crystal	symmetry	case	functional	cell volume per atom [Å³/atom]	experimental value
MgAu2Ga	Fm-3m, no. 225	-	PET-MAD-S 1.6 (machine-learned potential)	17.0	MgAu2Ga (P63/mmc): volume = 17.91 Å³/atom (297 K, diffraction)
Sn3Te4	C2/m, no. 12	-	HSE06	32.6	-
SrIr2In9	P6/mmm, no. 191	(11-20) biaxial strain, ε = +1.2%	PBEsol	24.3	-
NbMoWPt2Si6	P1, no. 1	P1 site ordering, fraction of unlike pairs = 100%	PBEsol	14.3	-
RbCrVCl6	P-31c, no. 163	-	PBEsol	27.1	-
Ti6MoFe	I4/mmm, no. 139	+1.5% [001] uniaxial strain	PET-OMat-S (machine-learned potential)	16.0	-
TaPd	R-3m, no. 166	-	vdW-DF3-opt1	16.2	-
Ti4GaC2O	P-6m2, no. 187	-	r2SCAN	11.7	-
TaI3Br	C2/m, no. 12	-	r²SCAN+D3(BJ)	34.7	-
zinc-blende GaN	-	-	Stillinger-Weber (force field)	11.5	GaN (P63mc): volume = 11.52 Å³/atom (diffraction)
MgZn3O4	Pm, no. 6	+0.75% [001] uniaxial strain	rigid-ion Morse (force field)	11.8	-
ZnY2SiN4	I-42m	-	vdW-DF	14.9	-
SrLi2Y3S6	C2/m, no. 12	-	r²SCAN+SOC	22.0	-
Pd3Bi2Se2	C2/m, no. 12	-1.5% [001] uniaxial strain	vdW-DF	24.1	-
Pd3Tl2SeS	R3m, no. 160	-	PBEsol	19.8	-
C4H4N8O2	P21/c, no. 14	1.5 GPa	PET-OMAD-S+D3(BJ) (machine-learned potential)	9.0	C4H4N8O2 (P21/c) at ambient pressure: volume = 10.03 Å³/atom (153 K, diffraction)